Computed values

| Formula | Space group | Method | Remark | Result | lab value |
|---|---|---|---|---|---|
| Be2SiC2 | P42/nmc, no. 137 | PBE | - | net moment 0.0 μB per atom | - |
| LiTaWO6 | R3 | DD-r2SCANH with spin-orbit coupling | - | excess of the least direct gap over the band gap by DD-r2SCANH 0.05 eV | - |
| ZnMn4Fe2O7 | P-1 | r2SCAN+U | - | largest atomic moment 4.23 μB; magnetisation 0.00 T; lead of parallel spins over the best other order -58 meV per magnetic atom | - |
| BeIn2S4 | I-4, no. 82 | r2SCAN | - | volume 22 Å³ per atom | - |
| GeB4O8 | Ccce, no. 68 | r2SCAN+rVV10 | - | calculated band gap 5.8 eV | - |
| RbCuZrS3 | Cmcm, no. 63 | HSE06 | - | calculated band gap 1.5 eV | band gap = 1.44 eV (diffuse reflectance) |
| Cu2Fe3F10 | C2/m, no. 12 | r2SCAN+U | - | density 4.46 g/cm³ | - |
| PrNi4Ge | Cmmm, no. 65 | PBE | - | density 8.37 g/cm³; energy above competing phases -22 meV/atom; states at Fermi level 0.76 per eV per atom | - |
| La5NiSnAs | Fmmm, no. 69 | r2SCAN | the magnetic order is undecided | largest atomic moment 0.30 μB; magnetisation 0.00 T; size of the spin polarisation at Fermi level 0.0 %; lead of parallel spins over the best other order -3 meV per magnetic atom | - |
| Pd3F10 | C2/m, no. 12 | r2SCAN | - | net moment 0.2 μB per atom | - |
| CaNiO3 | Pnma, no. 62 | r2SCAN | - | net moment 0.0 μB per atom | - |
| BaZr6S8 | R-3, no. 148 | PBE | - | density 4.30 g/cm³; cohesive energy 5.74 eV/atom; states at Fermi level 1.01 per eV per atom | - |
| Co2VO4 | Cm, no. 8 | r2SCAN+U | - | calculated band gap 0.2 eV | - |
| TlMo2Cl7 | P-1 | r2SCAN+rVV10 | - | density 4.56 g/cm³; energy above competing phases 42 meV/atom; cohesive energy 3.59 eV/atom | - |
| Th3Pt3As4 | I-43d | HSE06 | - | calculated band gap 1.2 eV | - |
| Mg2Pd | Fm-3m, no. 225 | PBE | - | shear modulus 20 GPa; Young's modulus 53 GPa | - |